DFT results

TlAg3Cs2P2 (R3m, rhombohedral) was studied in r2SCAN+rVV10, where its formation energy equals -0.24 eV per atom.
Within r2SCANh, Li7N2Cl (R-3m) is found to have a calculated least direct gap of 2.67 eV, a density of 1.59 g/cm³ and an energy above competing phases of 1 meV/atom.
Lu2ZnO4 (Fd-3m) was studied in HSE06, where its calculated band gap equals 4.18 eV.
Within r2SCAN, CuLi5S3 (P4/nmm, tetragonal) is found to have a net magnetic moment of 0.00 μB per atom.
Within r2SCAN, Au3Cs3As2 (R-3m, rhombohedral) is found to have a net magnetic moment of 0.00 μB per atom.
Within r2SCAN linear response, CuFeSe2 (I-42d) is found to have a magnon bandwidth by linear response of 132 meV, a Curie-Weiss temperature by linear response of -996 K and a magnon speed by linear response of 54.8 km/s.
Within HSE06, Nd3O4Cl (Pmma, orthorhombic) (remark: 4f levels left out) is found to have a calculated band gap of 2.71 eV.
Rh2LiB2 (Fddd, orthorhombic) was studied in r2SCAN, where its volume equals 13.5 Å³ per atom.
Within HSE06, CeTl2Cl6 (Fm-3m, cubic) is found to have a calculated least direct gap of 3.26 eV.
Within r2SCAN, ZrNF (P21/c) is found to have a volume of 12.7 Å³ per atom.
CrO3 (R3m, rhombohedral) was studied in PBE, where its volume equals 18.3 Å³ per atom. When CrO3 (Ama2) is measured, the volume is 14.71 Å³/atom (diffraction).
Within r2SCAN+U, FeBe2F7 (Cmmm, orthorhombic) is found to have a volume of 17.3 Å³ per atom.
Within r2SCAN, FeU2Si (I4/mcm, tetragonal) is found to have a density of 12.58 g/cm³, an energy above competing phases of 69 meV/atom, a cohesive energy of 5.27 eV/atom and a states at Fermi level of 1.22 per eV per atom.
Zn2CuCsSe3 (Ama2, orthorhombic) was studied in PBEsol, where its volume equals 24.0 Å³ per atom.
Within r2SCAN, Pt2YLu2 (Pnma, orthorhombic) is found to have a net magnetic moment of 0.00 μB per atom.
Within r2SCAN, V2LiSe4 (C2/m, monoclinic) is found to have a formation energy of -1.05 eV per atom.